AlSe2 (P-1) was studied in HSE06+D3, where its incompressibility equals 16 GPa. In2Lu2SeS5 (Cm) was studied in HSE06+D3, where its average distance from the Lu site to its 6 nearest neighbors equals 2.718 angstrom. Within r²SCAN, Cd3Ag3Mg2 (P-6m2) (ε_[1-100] = +0.8%, uniaxial) is found to have a density of states N(E) averaged over approximately E_F ± 0.2 eV of 0.298 states/eV per atom, an energy relative to the unstrained structure of 0.239 meV/atom and a σ (uniaxial, tension positive) of 0.664 GPa. AgCuLa2Sr2O8 (Amm2) was studied in GGA-PBEsol, where its E_f equals -2.2 eV per atom. niobium disulphide (Pa-3) was studied in r2SCAN+D3(BJ), where its incompressibility equals 130 GPa. As measured, NbS2 (3-layer polytype, R3m) has a bulk modulus of 57 GPa (powder X-ray diffraction in a diamond anvil cell to 14 GPa). Within TPSS, ZnAuHf4C2 (P-6m2) is found to have a density of states N(E) averaged over approximately E_F ± 0.2 eV of 0.581 states/eV per atom. C18H4Cl4As4S4 (P-1) (at 0.5 GPa) was studied in r2SCAN+D3(BJ)-ATM, where its calculated E_gap equals 0.9 eV. Pb3Au4La (P4/mmm) was studied in GGA-PBEsol (remark: without LO-TO splitting), where its highest phonon wavenumber at q = 0 (without LO–TO splitting) equals 164 1/cm. strontium pyroniobate (Cmc2_1) (under biaxial strain of -1.5% in the (001) plane) was studied in r²SCAN, where its maximum first-shell bond length around oxygen equals 2.367 angstrom and its strain perpendicular to the (001) plane equals 1.518 %. HfSn2 (Cmcm) (+1.5% shear strain between [001] and [010]) was studied in WC, where its density of states N(E) averaged over approximately E_F ± 0.2 eV equals 0.380 states/eV per atom. Within r²SCAN, In2Ni4Au3 (C2/m) is found to have a density of states N(E) averaged over approximately E_F ± 0.2 eV of 0.496 states/eV per atom. Sc5PSe4 (I4/m) was studied in r²SCAN, where its density of states N(E) averaged over approximately E_F ± 0.2 eV equals 0.467 states/eV per atom. Within optPBE-vdW, Mo2W (P-1) (at a pressure of 10 GPa) is found to have a density of states N(E) averaged over approximately E_F ± 0.2 eV of 0.588 states/eV per atom. Within r²SCAN, In4Sb3Se (Pmm2) is found to have an E_f of -0.1 eV per atom. ScBaTe2F (P4/mmm) was studied in r²SCAN, where its elastic stiffness constant C33 equals 128.6 GPa, its elastic stiffness constant C44 equals 26.60 GPa, its ν_H equals 0.246, its speed of sound (longitudinal, polycrystalline) equals 4.278 km/s, its polycrystalline transverse sound velocity equals 2.483 km/s and its Θ_D (elastic) equals 268.6 K. Within HSE, LaAlC (Cmcm) (remark: doubtful: it includes the strain energy of another functional's geometry) is found to have an E_f of -0.3 eV per atom. Lu2CaO4 (Fd-3m) was studied in HSE (remark: doubtful: it includes the strain energy of another functional's geometry), where its E_f equals -3.5 eV per atom. Within PET-OMat-S (machine-learned potential), ZnNi3Mn2 (P-3m1) is found to have an elastic stiffness constant C44 of 39.51 GPa, a ν_H of 0.391, a speed of sound (longitudinal, polycrystalline) of 5.200 km/s, a polycrystalline transverse sound velocity of 2.201 km/s and a Θ_D (elastic) of 322.7 K. Co8V3Ti (P-4m2) was studied in PET-OMat-S (machine-learned potential) (remark: without LO-TO splitting), where its highest phonon wavenumber at q = 0 (without LO–TO splitting) equals 394 1/cm. Within GGA-PBEsol, BaGe6 (Cmcm) is found to have a calculated E_gap of 0.0 eV. rock-salt neptunium monotelluride was studied in DFT-LDA, where its incompressibility equals 74 GPa. In the lab, NpTe (Fm-3m) shows a bulk modulus of 62 GPa. Within HSEsol, Sn2Hf6As (P-62m) is found to have a calculated E_gap of 0.0 eV. Li3AuTe2 (I4132) was studied in SevenNet-0 (machine-learned potential), where its E_f equals -0.8 eV per atom. Within DFT-LDA, CdZnKBO3Cl2 (R3) (at a pressure of 0.5 GPa) is found to have a calculated E_gap of 2.9 eV.